K$_5$AuP$_2$ (space group P6$_3$/mmc) | MS2 | theoretical E$_{gap}$: 0.90 eV
ordered Al$_{0.5}$In$_{0.5}$P (space group P-4m2) | GGA-PBEsol | theoretical E$_{gap}$: 1.48 eV [measured: Al0.5In0.5P (zincblende random alloy, F-43m): smallest direct gap = 2.6 eV (film, low-temperature optical absorption)]
ordered Si$_{0.5}$Ge$_{0.5}$ (space group P3m1) | PBEsol0 | theoretical E$_{gap}$: 1.64 eV [measured: Si0.5Ge0.5 (alloy, amorphous): optical gap = 1.45 eV (film, hydrogenated a-Si,Ge:H, about 50 at.% Ge, glow discharge, Tauc plot)]
NaSnN (space group P63mc) | HSE06@PBE | theoretical E$_{gap}$: 1.71 eV
Al2AsSb (space group R3m), (11-20) surface, 4.2 Å film | PBE0@PBE | theoretical E$_{gap}$: 3.02 eV
vacancy-ordered double perovskite cesium tellurium chloride (space group Fm-3m), (111) slab, 6.0 Å film | HSE06@PBE | theoretical E$_{gap}$: 3.58 eV [measured: bulk Cs2TeCl6 (Fm-3m): optical gap = 3.15 eV (powder, 300 K, UV-vis absorption)]
ZrSnS$_4$ (space group Imma) | r²SCAN | theoretical E$_{gap}$: 0.68 eV
sodium lanthanum oxide (space group I4$_1$/amd), (110) slab, 5.1 Å film | HSEsol | theoretical E$_{gap}$: 2.30 eV